DFT results

rVV10 gives NiGeSe2 [P4mm] a formation energy of 0.0 eV per atom.

GGA-PBE gives K2HgTiTe4 [I-42m] a lattice constant a of 8.858 Å, a lattice constant c of 7.065 Å, a density of 5.015 g/cm³, a mean distance to the nearest neighbour of 2.909 Å, a shortest distance from K to its first shell of neighbours of 3.533 Å and a longest distance from K to its first shell of neighbours of 3.822 Å.

SevenNet-l3i5 (machine-learned potential) predicts that MgCdZnO3 [P-3m1] (P-3m1-ordered, unlike-pair fraction 33%) has a volume of 11 Å³ per atom.

GGA-PBE gives LiLa2RuO6 [P2_1/c] (remark: not the ground state) a shortest distance from Ru to its first shell of neighbours of 1.968 Å and a longest distance from Ru to its first shell of neighbours of 1.978 Å.

GGA-PBEsol gives Ga3AlO6 [Cm] (-2% uniaxial strain along [010]) a mean electron effective mass of 0.28 electron masses.

GGA-PBE gives ordered Si0.125Ge0.875 [Amm2] a lowest optical phonon at the zone centre (negative if imaginary) of 58.81 cm⁻¹.

r²SCAN predicts that ordered Mg0.5Zn0.5Se [P3m1] (biaxially strained by -0.8% in the (0001) plane) has a theoretical band gap of 2.3 eV.

PBE+U predicts that Li4TaCo3O8 [R-3m] has a largest spin moment on one atom of 2.807 μB.

PET-OMat-S (machine-learned potential) gives ordered In0.2Ga0.8As [R3m] a formation energy of -0.3 eV per atom.

r²SCAN predicts that Ta2Nb3MoC6 [P3m1] has a density of states within about 0.4 eV of the Fermi level of 0.357 states/eV per atom.

LDA predicts that Cu2TaCo3 [Cm] has a net magnetic moment of 0.3 μB per atom.

MACE-MPA-0 (machine-learned potential) predicts that MgSnO2 [Pmn2_1] has a volume of 15 Å³ per atom.

GGA-PBE gives Ti2GaSeS2 [C2] (uniaxially strained by +2.4% along [010], zero transverse strain) a density of states within about 0.2 eV of the Fermi level of 0.780 states/eV per atom, an energy relative to the unstrained cell of 2.950 meV/atom and a uniaxial stress, positive in tension of 2.015 GPa.

r²SCAN gives Fe2SiP [Pmc21] (spins alternating (001) planes) a density of states within about 0.2 eV of the Fermi level of 0.554 states/eV per atom and a largest spin moment on one atom of 1.265 μB.

HSE06@PBE gives Janus SnSSe a theoretical band gap of 1.4 eV. In experiments on SnSSe (alloy, P-3m1), the band gap is 1.59 eV (nanostructure, diffuse reflectance).

GW (G₀W₀@LDA) gives rock-salt LiCl (biaxially strained by +1% in the (111) plane) a theoretical smallest direct gap of 9.071 eV. In the lab, unstrained LiCl (NaCl structure, Fm-3m) shows a band gap of 9.4 eV.

r²SCAN predicts that KFeSSe [Cc] (remark: not the ground state) has a net magnetic moment of 0.8 μB per atom.

GGA-PBEsol gives FePtNi2 [Pmma] (-1.5% biaxial strain in the (100) plane) a volume of 12 Å³ per atom.

SCAN predicts that NiCu3Al4 [P4/mmm] has a density of states within about 0.2 eV of the Fermi level of 0.220 states/eV per atom.

r²SCAN gives MgInAlO4 [R3m] (+2% uniaxial strain along [1-100]) a volume of 11 Å³ per atom.

BLYP gives SrSc2NbO6 [R32] (under 4.5 GPa pressure) a volume of 13 Å³ per atom.

rev-vdW-DF2 predicts that SnZnS2 [R3m] has a formation energy of -0.6 eV per atom.

PBE+D3(BJ) gives In3GaSe3S [P3m1] (biaxially strained by -1.5% in the (0001) plane) (remark: without LO-TO splitting) a highest zone-center phonon frequency of 284 cm⁻¹.

LDA predicts that a two-dimensional structure of Nb2WMoS6Se2 (isotropic in-plane strain of -0.75%) has a theoretical band gap of 0.0 eV.